{"formula": "ZnMn2Te4", "sg": "I41/amd", "case": "Cd substituting for Zn, 1 in 4", "xc": "DFT-r2SCAN", "energy of substitution [eV]": 0.1}
{"formula": "KBaCoH6", "sg": "F-43m", "case": "point defect Ag_K, 1/8 substitution", "xc": "DFT-PBEsol", "cell length a [Å]": 7.701, "relative variation of the volume per atom [%]": -1.311}
{"formula": "Pb2Bi2S3Po2", "sg": "P-3m1", "case": "point defect Pb_S (q = 0) (next to 3 Bi and 3 Pb), 36-atom supercell, elemental reference states", "xc": "DFT (LDA)", "remark": "doubtful: it includes the strain energy of another functional's geometry", "defect formation energy [eV]": 2.7}
{"formula": "In8P5As3", "sg": "P3m1", "case": "point defect S_P (site 5 of 5), 1/15 substitution", "xc": "BLYP+D3(BJ)", "remark": "doubtful: it includes the strain energy of another functional's geometry", "energy of substitution [eV]": -0.6}
{"formula": "LaY5SbAs5", "sg": "P1", "xc": "PET-OMAD-S (machine-learned potential)", "mean atomic volume [Å^3/atom]": 25}
{"formula": "Mg2YAu", "sg": "F-43m", "xc": "DFT-r2SCAN", "cell length a [Å]": 6.981}
{"formula": "Ta5Te4", "sg": "I4/m", "xc": "DFT-PBEsol", "electronic density of states near the Fermi level (within about 0.4 eV) [states/eV per atom]": 0.585, "isotropic shear modulus μ (Hill approximation) [GPa]": 41.65, "E_VRH [GPa]": 109.9, "single-crystal elastic constant C11 [GPa]": 145.1, "single-crystal elastic constant C12 [GPa]": 98.36, "single-crystal elastic constant C13 [GPa]": 81.07}
{"formula": "Ti5Te4", "sg": "I4/m", "case": "Gd substituting for Ti (12-fold site), 1 in 15", "xc": "DFT-PBEsol", "energy of substitution [eV]": 0.8}
{"formula": "Fr2NaFeCl6", "sg": "Fm-3m", "xc": "DFT-PBEsol", "VRH Poisson's ratio": 0.265, "polycrystalline longitudinal sound velocity [km s⁻¹]": 2.982, "v_t (polycrystal) [km s⁻¹]": 1.686, "Debye characteristic temperature from elastic data [K]": 184.7}
{"formula": "ScHfZr2N", "sg": "P2/m", "xc": "DFT-PBEsol", "electronic density of states near the Fermi level (within about 0.4 eV) [states/eV per atom]": 0.888}
{"formula": "GeBiTe3", "sg": "P-31m", "case": "isolated sheet, 2-layer-thick film", "xc": "r2SCAN+D3(BJ)", "electron affinity χ [eV]": 4.2}
{"formula": "BaCuSi", "sg": "P213", "case": "point defect Si_Cu (q = 0), simulation box of 24 atoms", "xc": "DFT-r2SCAN", "average nearest-neighbor outward relaxation at the defect site [Å]": 0.025, "maximum atomic displacement in the host lattice [Å]": 0.075}
{"formula": "(100)-oriented TiRh2Si surface", "sg": "I4/mmm", "case": "5.9 Å thin film", "xc": "DFT-HSE06", "remark": "doubtful", "electron work function [eV]": 4.2}
{"formula": "Sr6AuN", "sg": "C2/m", "case": "point defect Vac_N (q = 0), simulation box of 32 atoms", "xc": "DFT-r2SCAN", "electronic density of states near the Fermi level (within about 0.4 eV) [states/eV per atom]": 0.769}
{"formula": "Nb5AlSn2", "sg": "C2/c", "xc": "DFT-HSE06", "remark": "doubtful: the cells may differ in a second way, such as a distortion that only some of them made, so their differences needn't come from the stated change", "electronic density of states near the Fermi level (within about 0.4 eV) [states/eV per atom]": 0.455}
{"formula": "(010)-oriented HfNb2MoC4 surface", "sg": "C2/m", "case": "7.9 Å thin film", "xc": "HSE12s", "remark": "doubtful: it includes the strain energy of another functional's geometry", "surface energy σ [J/m2]": 3.3}
{"formula": "BaSrGe2", "sg": "Pmc21", "case": "Rb substituting for Ba, 1 in 8", "xc": "DFT-PBEsol", "electronic density of states near the Fermi level (within about 0.4 eV) [states/eV per atom]": 0.427}
{"formula": "(100)-oriented La4SSe5 surface", "sg": "Immm", "case": "8.6 Å thin film", "xc": "DFT-HSE06", "ionization potential (IP) [eV]": 5.6}
{"formula": "HfAgCuIn", "sg": "F-43m", "xc": "MS1", "electronic density of states near the Fermi level (within about 0.2 eV) [states/eV per atom]": 0.332, "mean Fermi velocity ⟨v_F⟩ [10⁵ m/s]": 7.367}
{"formula": "rock-salt zinc monoselenide", "xc": "DFT-r2SCAN", "electronic density of states near the Fermi level (within about 0.4 eV) [states/eV per atom]": 0.316, "isotropic shear modulus μ (Hill approximation) [GPa]": 41.88, "E_VRH [GPa]": 107.2, "single-crystal elastic constant C11 [GPa]": 127.6, "single-crystal elastic constant C12 [GPa]": 58.28, "single-crystal elastic constant C44 [GPa]": 47.50, "expt.": "ZnSe (F-43m): shear modulus 29.1 GPa; ZnSe (zincblende, F-43m): Young's modulus 67 GPa"}
{"formula": "Ga2S2Te", "sg": "I41md", "case": "Bi substituting for Te, 1 in 8", "xc": "MACE-MPA-0 (machine-learned potential)", "energy of substitution [eV]": 1.0}
{"formula": "HgIrCl6", "sg": "C2", "case": "sheet, 2 layers", "xc": "BEEF-vdW", "remark": "doubtful: the average over energy may be far from the value at the Fermi level itself, and can even change the other way", "electronic density of states near the Fermi level (within about 0.2 eV) [states/eV per atom]": 0.738}
{"formula": "(001)-oriented La5RuTe4 surface", "sg": "I4/m", "case": "6.4 Å thin film", "xc": "vdW-DF3-opt2", "remark": "doubtful: it includes the strain energy of another functional's geometry", "surface energy σ [J/m2]": 0.6}
{"formula": "Ca3MgO4", "sg": "Pmmm", "case": "point defect Li_Mg, 1/4 substitution", "xc": "HISS", "calculated widest band gap in the vicinity of the Fermi level [eV]": 5.880, "calculated energy gap between occupied and unoccupied states [eV]": 0.369, "maximum spin magnetic moment on a single atom [Bohr magnetons]": 0.440}
{"formula": "AgZnBi", "sg": "C2/m", "case": "point defect Sb_Zn, 1/8 substitution", "xc": "r2SCAN+SOC", "electronic density of states near the Fermi level (within about 0.4 eV) [states/eV per atom]": 0.301}
{"formula": "(100)-oriented dibismuth triselenide surface", "sg": "P21/m", "case": "21.7 Å thin film", "xc": "r2SCAN+rVV10", "remark": "doubtful: it includes the strain energy of another functional's geometry", "surface energy σ [J/m2]": 0.2}
{"formula": "InGa3Sb4Se4Te8", "sg": "Pm", "xc": "PET-OMAD-S (machine-learned potential)", "remark": "doubtful: it includes the strain energy of another functional's geometry", "ΔH_f [eV per atom]": -0.2}
{"formula": "ScRuPtSn", "sg": "I-4m2", "case": "neutral Pt-on-Sn antisite, 32-atom cell", "xc": "DFT-r2SCAN", "average nearest-neighbor outward relaxation at the defect site [Å]": -0.041, "maximum atomic displacement in the host lattice [Å]": 0.169}
{"formula": "manganese disulphide", "sg": "R-3m", "xc": "rVV10", "electronic density of states near the Fermi level (within about 0.2 eV) [states/eV per atom]": 0.287, "mean Fermi velocity ⟨v_F⟩ [10⁵ m/s]": 1.989, "electron spin polarization in an energy window around E_F [%]": -19.94, "maximum spin magnetic moment on a single atom [Bohr magnetons]": 2.859, "magneto-crystalline anisotropy energy per atom (positive values indicate an easy axis) [meV per atom]": -0.004, "E_MCA/V (easy axis positive) [MJ/m³]": -0.030, "expt.": "MnS2 (Pa-3): ordered moment 5 μB (for Mn, 4.2 K)"}
{"formula": "In2Sb2Se3Te3", "sg": "C2/m", "case": "isolated sheet, 2-layer-thick film", "xc": "MVS", "ionization potential (IP) [eV]": 5.6}
{"formula": "Hf3Ni2Si4", "sg": "C2/m", "case": "Al substituting for Si (3-fold site), 1 in 12", "xc": "DFT-PBEsol", "electronic density of states near the Fermi level (within about 0.4 eV) [states/eV per atom]": 0.388}
{"formula": "GaAlO3", "sg": "P21/m", "xc": "DFT-HSE06", "calculated E_gap [eV]": 5.3, "expt.": "GaAlO3 (alloy, R-3c): band gap 6.45 eV (film, XPS energy-loss onset)"}